{"formula": "Sr2ZnSbP", "sg": "Cmc2_1, No. 36", "xc": "r²SCAN", "remark": "without LO-TO splitting", "top zone-centre optical mode [1/cm]": 311}
{"formula": "Ag2GeSeS2", "sg": "Cmc21", "xc": "r²SCAN", "V/N [Å³/atom]": 23.5}
{"formula": "As8S3", "sg": "R-3m", "case": "gap: HSE06", "xc": "r2SCAN+D4, with independent particles", "film thickness required to reach an optical density of 3 at 193 nm [nm]": 50, "index of refraction of the film at 193 nm": 0.96, "film extinction coefficient at 193 nm": 2.25}
{"formula": "MgHgZn2S4", "sg": "I-42m, No. 121", "xc": "HSE06, with r2SCAN's spin-orbit correction", "calculated energy gap of the photodiode's absorbing layer [eV]": 2.67}
{"formula": "Bi2CoMnO6", "sg": "C2/c", "xc": "r2SCAN+U", "largest atomic magnetic moment [μ_B]": 2.75, "μ_0M_s [T]": 0.59, "E(lowest non-FM order) − E(FM) [meV per magnetic atom]": 7}
{"formula": "Ca3Se2S", "sg": "Cc, No. 9", "case": "(101) slab", "xc": "r2SCAN+rVV10", "surface formation energy [J m-2]": 0.61}
{"formula": "HfTaC2", "sg": "R-3m, No. 166", "xc": "r2SCAN+rVV10", "ΔEf [eV atom⁻¹]": -0.97}
{"formula": "AgCuIn10S16", "sg": "P-4m2, No. 115", "xc": "AMSET without the carriers' screening of phonons (r2SCAN's bands fitted to HSE06's, with spin-orbit coupling)", "fraction of electron scattering due to polar phonons in the pure crystal at 600 K [%]": 98, "AMSET n-type PF_best/PF_worst at 600 K and the optimal doping for the best axis": 1.0, "(S²σ)_max along the best-performing axis (n-type, T = 600 K, AMSET) [μW/(cm K²)]": 3.8, "electrical conductivity at an electron concentration of 10¹⁹ cm⁻³ and 600 K (AMSET) [S/cm]": 161, "electron mobility at n = 10¹⁹ cm⁻³ and 600 K (AMSET) [cm2/V·s]": 101}
{"formula": "wurtzite-stannite Cu2CdGeS4", "sg": "Pmn21", "xc": "HSE", "V/N [Å³/atom]": 20.1, "experiment": "volume = 19.85 Å³/atom (diffraction)"}
{"formula": "Ti3N2", "sg": "R-3c, No. 167", "case": "(11-20) slab", "xc": "GGA-PBEsol", "work function Φ [eV]": 3.26}
{"formula": "Nd2O2(O2)", "sg": "C2/m, No. 12", "case": "temperature: 300, carriers: electrons, doping: 19", "xc": "AMSET in r2SCAN with spin-orbit coupling", "AMSET electron drift mobility at T = 300 K [cm2/V·s]": 23, "S (AMSET, ne = 10¹⁹ cm⁻³, T = 300 K) [μV K⁻¹]": -324, "peak n-type thermoelectric power factor S²σ at 300 K from AMSET [μW/(cm K²)]": 16.7}
{"formula": "ScNiCu", "sg": "Pnma, No. 62", "case": "spin-orbit: if heavy", "xc": "anisotropic Eliashberg theory in r2SCAN", "anisotropic Eliashberg Tc with the r2SCAN functional (incl. SOC correction, if any) [K]": 0.0}
{"formula": "TiOF2", "sg": "P4/mmm", "xc": "r²SCAN", "elastic shear modulus [GPa]": 76, "Young's modulus (Y) [GPa]": 194}
{"formula": "RbSm2CuSe4", "sg": "Cmcm, No. 63", "xc": "HSE", "ΔEf [eV atom⁻¹]": -1.74}
{"formula": "SrIn2P2", "sg": "P63/mmc", "xc": "r2SCAN+rVV10", "ΔEf [eV atom⁻¹]": -0.78}
{"formula": "CsPdSn", "sg": "Pnma, No. 62", "xc": "r2SCAN+rVV10", "degree of current spin polarization (negative when minority-spin dominated) [%]": 0.00, "rms group velocity of electrons at the Fermi energy [10⁵ m/s]": 7.15, "lowest Drude plasma frequency in any crystal direction [eV]": 0.42, "electron mean free path–resistivity product λρ_0 [10⁻¹⁶ Ω m²]": 43.1, "resistivity–mean free path product along the most favorable axis [10⁻¹⁶ Ω m²]": 21.7, "Drude plasma frequency for E ∥ a [eV]": 0.42}
{"formula": "Hf2Se3S3", "sg": "Pm, No. 6", "xc": "r2SCAN+rVV10", "ΔEf [eV atom⁻¹]": -1.25}
{"formula": "Ga4GeSb2Se", "sg": "I-42m, No. 121", "xc": "r²SCAN", "calculated Eg^dir [eV]": 0.33}
{"formula": "InSe", "sg": "Pnnm", "xc": "HSE", "calculated Eg^dir [eV]": 1.88, "experiment": "InSe (layered): smallest direct gap = 1.42 eV (optical)"}
{"formula": "nickel orthovanadate (Ni3V2O8)", "sg": "Cmce, No. 64", "xc": "r2SCAN+U", "remark": "the magnetic order is undecided", "magnetic moment [μ_B/atom]": 0.15}
{"formula": "Ca3GeN3", "sg": "R-3, No. 148", "xc": "HSE", "calculated Eg^dir [eV]": 1.67}
{"formula": "Rb2HgSnTe4", "sg": "I-42m", "xc": "HSE", "calculated Eg^dir [eV]": 1.58}
{"formula": "Sc6O", "sg": "P-31m, No. 162", "case": "(11-21) slab", "xc": "r²SCAN", "work function Φ [eV]": 3.32}
{"formula": "YBi(AsO4)2", "sg": "I-4m2, No. 119", "xc": "DD-r2SCANH with spin-orbit coupling", "calculated electronic band gap [eV]": 5.20}
{"formula": "barium antimonate (BaSb2O6)", "sg": "P-31m, No. 162", "xc": "Boltzmann equation in r2SCAN", "fractional contribution of intermode tunnelling to κph at T = 300 K from the phonon Boltzmann equation in r2SCAN [%]": 2.28, "κL,max/κL,min at 300 K (r2SCAN, BTE)": 2.67, "lowest directional κL at 300 K (r2SCAN, phonon BTE) [W m-1 K-1]": 3.98, "r2SCAN Boltzmann-equation mean phonon linewidth relative to frequency at 300 K [%]": 0.92, "directionally averaged lattice contribution to the thermal conductivity at 300 K (DFT, r2SCAN) [W m-1 K-1]": 8.42}
{"formula": "BaCu2S2", "sg": "Pnma", "case": "gap: HSE06, wavelength: 193, period: 100, width: 30, height: 100", "xc": "Meep, on r2SCAN with the gap of HSE06", "ER of the wire-grid polarizer (WGP) at 193 nm [dB]": 27.0, "WGP transmittance at 193 nm [%]": 42}
{"formula": "Ge3Sb4O12", "sg": "I-43d", "xc": "HSEsol", "calculated electronic band gap [eV]": 4.79}
{"formula": "BiSb2Se3", "sg": "P-3m1", "xc": "r2SCAN+rVV10", "remark": "only rough, in a semimetal", "ratio of the two largest principal plasma energies (smaller/larger)": 1}
{"formula": "HfSi2O6", "sg": "C2/c", "xc": "GGA-PBEsol", "elastic shear modulus [GPa]": 57, "Young's modulus (Y) [GPa]": 143}
{"formula": "CaTiF5", "sg": "C2/c", "xc": "HSE", "phonon mean free path at which the normalized cumulative κL reaches 0.5 (BTE with HSE06, T = 300 K) [nm]": 6.5, "fractional four-phonon scattering rate Γ4/Γ_tot of heat-carrying phonons at 300 K from the HSE06 Boltzmann transport equation (BTE) [%]": 29.2}
{"formula": "ZrPdSb", "sg": "Pnma, No. 62", "xc": "r2SCAN, with independent particles", "film extinction coefficient at 248 nm": 2.00, "index of refraction of the film at 248 nm": 2.17}
{"formula": "rhodium (Rh)", "sg": "Pm-3m, No. 221", "case": "(211) slab", "xc": "r²SCAN", "remark": "perhaps lowered by a distortion", "surface formation energy [J m-2]": 0.45}